DFT results

| Crystal | Space group | Case | experiment | Method | Remark | Highest-frequency Γ mode without LO–TO splitting [1/cm] |
|---|---|---|---|---|---|---|
| diamond (C) | - | 9 GPa | C (diamond, Fd-3m) at ambient pressure: highest zone-centre phonon 1332 cm⁻¹ (single crystal, T2g, Raman) | DFT (PBEsol) | without LO-TO splitting | 1331 |
| rhombohedral perovskite KNbO₃ | - | 2 GPa | KNbO3 (R3m) at ambient pressure: highest zone-centre phonon 600 cm⁻¹ (A1(TO) frequency) | DFT (PBEsol) | without LO-TO splitting | 567 |
| chalcopyrite ZnSiAs₂ | - | - | - | DFT (PBEsol) | without LO-TO splitting | 390 |
| LaZn | Pm-3m | - | - | r2SCAN meta-GGA | without LO-TO splitting | 117 |